Co adatom on a free-standing 1T-PtS2 monolayer with a nearest-neighbour S divacancy across the layer, one vacancy in the top and one in the bottom face (TS for passing through the sheet) was studied in r2SCAN+rVV10 (remark: the saddle is unconfirmed), where its magnitude of z relative to the sheet midplane equals 0.68 Å, its atoms-in-molecules (AIM) charge on Co equals 0.84 e, its m_Hirshfeld(Co) equals 2.20 μ_B, its total magnetic moment equals 3 μ_B, its shortest Co–S distance d_min equals 2.15 Å and its shortest Co–Pt distance d_min equals 2.42 Å.
Within rev-vdW-DF2, gallium ad-atom on a free-standing GaS sheet one layer thick (remark: not checked against measurements) is found to have a binding energy of the free neutral atom to the sheet (positive if bound) of 0.98 eV.
Within r2SCAN with HSE06 band edges, a Co interstitial in beta-SiC (atoms exchanged with reservoirs of the pure elements) (remark: a lower state may be missing; not checked against measurements) is found to have an E_form (EF at midgap) of 4.33 eV and a thermodynamically stable charge state at EF = E_VBM + Eg/2 of 1 e.
The etch step NF3(g) → F (on 1 Si) + NF2 (near the surface, with no covalent bond to it) (NF3 breaking its N-F bond) on adsorbate-free CoSi2 (111) facet ending in a Si–Co–Si sandwich (1.10 nm² slab cell) was studied in r2SCAN+rVV10, where its ZPE correction to the activation energy from the adsorbed state equals -0.04 eV, its ZPE correction to ETS (referenced to separated reactants) equals -0.04 eV and its zero-point energy change upon adsorption prior to reaction equals 0.01 eV.
The (103) surface of Pt2Si (space group I4/mmm) (outer planes as cut: Pt/Si/Pt/Pt at depths of 0.0/0.4/0.9/1.8 Å, axes: 4.0 × 4.0 × 6.0 Å) was studied in rev-vdW-DF2 (remark: not checked against measurements), where its work function Φ equals 5.26 eV. When Pt2Si (I4/mmm) is measured, the work function is 5.17 eV (photoemission in ultrahigh vacuum).
Pt on Mo's site beside an adatom of H in free-standing monolayer 2H-MoS2 was studied in HSE06 (remark: such sites, shapes and spins missed their lab check), where its nearest-neighbour Pt–S distance in charge state +1 equals 2.32 Å, its Bader net charge on platinum in charge state +1 equals 0.19 e, its nearest-neighbour H–S distance in charge state +1 equals 1.35 Å, its H atom height h relative to the outer atomic plane of the sheet at charge +1 equals 1.16 Å, its Bader net charge on hydrogen in charge state +1 equals 0.02 e and its net spin polarization N_↑ − N_↓ in the 0 charge state equals 1 μ_B.
Within HSE06-D3(BJ)//r2SCAN+rVV10 with a CCSD(T) cluster correction, the reaction O-MoCl4* + MeOH → O-MoCl3(OMe)* + HCl (co-reactant's ligand exchange; following O-H* + MoCl5 → O-MoCl4* + HCl; the grafted Mo is bonded to one O of the surface) on α-cristobalite SiO2(101) surface with a single-silanol density of 4.9 nm⁻² (in-plane supercell area 1.63 nm²) (remark: r2SCAN+rVV10 missed its lab check on barriers; the saddle may be that of another motion) is found to have a transition-state energy relative to the adsorbed state of 0.86 eV, a saddle-point energy relative to the separated reactants of -0.27 eV, an Ea,rev (from adsorbed products) of 0.09 eV and an overall energy barrier including desorption (largest rise from any state to a later one) of 1.20 eV.
A Fe dopant on an Al site in alpha-Al2O3 (space group R-3c) was studied in HSE06 (remark: this method missed its lab check), where its highest stable charge state equals 2 e and its lowest stable charge state equals -2 e.
Within r2SCAN-D4//ωB97X-D3(BJ), the gas-phase dissociation MgMeCl → MgCl + CH3 (remark: not checked against measurements) is found to have a BDE at 0 K of 2.46 eV.
An Os dopant on a Ga site in InGaZnO4 (space group P2/m) (cation-ordered structure, total magnetic moment 2 μB for q = +3 and 1 μB for q = +2) was studied in DD-r2SCAN (remark: the carrier changes its orbital on the way; such barriers missed their lab check, and real ones can be far lower), where its Marcus-theory energy barrier to electron capture, initial charge +3 equals 0.58 eV, its ΔEb for hole capture, q = +2 (classical, from potential energy curves along the configuration coordinate) equals 0.10 eV and its hole capture barrier from Marcus theory (initial charge state +2) equals 0.09 eV.
a 4-atom Fe cluster on bare monoclinic HfO2(-111) (unreacted with the surface) was studied in r2SCAN+rVV10 (remark: this method missed its lab check), where its energy of the heaped or upright form less the flat-lying form equals 0.01 eV.
The reaction N-H* + HfCpCl3 → N-HfCl3* + CpH (HfCpCl3 = trichloro(cyclopentadienyl)hafnium) on a-Si3N4 with 4.3 NH2/nm² and 4.3 NH/nm² (1.16 nm² periodic slab, gas held at 10 Pa) was studied in transition-state theory on rev-vdW-DF2//r2SCAN+rVV10 (remark: this method missed its lab check on sticking probabilities; its edge-sharing tetrahedra may be unusually reactive; one patch of a glass that a learned potential made; the slab has a lower form; with estimated vibrations), where its log10 of the site-normalised net rate (s⁻¹) at 150 °C, parallel reactions not considered equals -8.2, its log10 of the site-normalised net rate (s⁻¹) at 250 °C, parallel reactions not considered equals -7.4, its log10 of the site-normalised net rate (s⁻¹) at 350 °C, parallel reactions not considered equals -6.8 and its log10 of the site-normalised net rate (s⁻¹) at 450 °C, parallel reactions not considered equals -6.3.